First-principles data

formula & space group & system & theory & remark & result & observed \\
\hline
orthorhombic MgCd$_3$Se$_3$Te & Amm2 & on the lattice of MgZn3Se3Te & PBEsol & doubtful: a control may not isolate what it is meant to, or may not be quite as described & conduction-band effective mass 0.11 m0 & - \\
trigonal Ta$_3$TiW$_2$C$_3$ & P3m1 & - & MACE-MPA-0 (machine-learned potential) & - & ΔH$_f$ -0.5 eV atom⁻¹ & - \\
dhcp Pd & P63/mmc & - & MEAM (force field) & - & single-crystal elastic constant C44 41.63 GPa; Poisson's ratio (Voigt–Reuss–Hill average) 0.379; aggregate compressional wave velocity V$_P$ 4.694 km/s; aggregate shear-wave velocity V$_S$ 2.075 km/s; Θ$_D$ (elastic) 284.6 K & Pd (Fm-3m): Poisson's ratio 0.39 (polycrystal, 295 K); Pd (fcc, Fm-3m): longitudinal speed of sound 4540 m/s (293 K), transverse speed of sound 1900 m/s; Pd (phase not stated): Debye temperature 275 K (calorimetric, from data near half the Debye temperature) \\
monoclinic PdNb$_2$O$_6$ & C2/m & - & PBEsol+DMFT & - & largest lasting magnetic moment of any d shell in the paramagnetic regime 1.653 μ_B; largest equal-time local magnetic moment of any d shell 1.754 μ_B & - \\
monoclinic TlSbF$_4$ & C2 & - & SevenNet-0 (machine-learned potential) & doubtful: it relaxed to a cell whose proportions differ from the given one's by over 8% & volume 21 Å^3/atom & TlSbF4 (P21/c): volume 18.04 Å³/atom (diffraction) \\
rhombohedral GdKS$_2$ & R-3m & - & MS1 & - & computed bandgap energy 2.4 eV & GdKS2 (R-3m): band gap 3.76 eV (doped, band edge in photoluminescence excitation) \\
monoclinic CaSnI$_4$ & C2/m & - & r²SCAN+rVV10 & - & volume 41 Å^3/atom & - \\
Ca3CePd4 & No. 123 & - & SOGGA & - & volume 21 Å^3/atom & - \\